First-principles data

When SnGe4SSe4 in R3m (-1% uniaxial strain along [0001]) is calculated with SevenNet-l3i5 (machine-learned potential), the atomic volume is 24.4 A^3/atom.
When WGe5C6 in C222 is calculated with r2SCAN, the atomic volume is 12.4 A^3/atom.
Experimentally, Ru (P63/mmc) has a volume of 13.57 Å³/atom (diffraction). We ran vdW-DF3-opt1 on hexagonal close-packed elemental ruthenium and found that its atomic volume is 13.5 A^3/atom.
We ran PBEsol on tetragonal Cs2ZnF4 in I4/mmm and found that its atomic volume is 18.6 A^3/atom.
We ran PBEsol on orthorhombic Fr2CuAgO4 in Amm2 (+2% [100] uniaxial strain) and found that its atomic volume is 23.9 A^3/atom.
When monoclinic ordered Zn0.75Cd0.25S0.25Se0.25Te0.5 in Cm is calculated with PBEsol, the atomic volume is 25.5 A^3/atom.
We ran rVV10 on orthorhombic CuC4N3 in Ima2 and found that its atomic volume is 14.0 A^3/atom.
We ran optB88-vdW on AgAu in Pmma and found that its atomic volume is 17.8 A^3/atom.
When tetragonal zirconium(IV) selenide in I-42d is calculated with PET-MAD-S 1.6 (machine-learned potential), the atomic volume is 33.7 A^3/atom.
When tetragonal Cd2CuInS4 in I-42m is calculated with vdW-DF, the atomic volume is 25.6 A^3/atom.
In experiments on Hf2Ga (I4/mcm), the volume is 19.74 Å³/atom (diffraction). When Hf2Ga in I4/mcm is calculated with r2SCAN, the atomic volume is 19.6 A^3/atom.
When monoclinic ordered Ba0.5Sr1.5MgSb1.5As0.5 in Cm is calculated with r2SCAN, the atomic volume is 34.2 A^3/atom.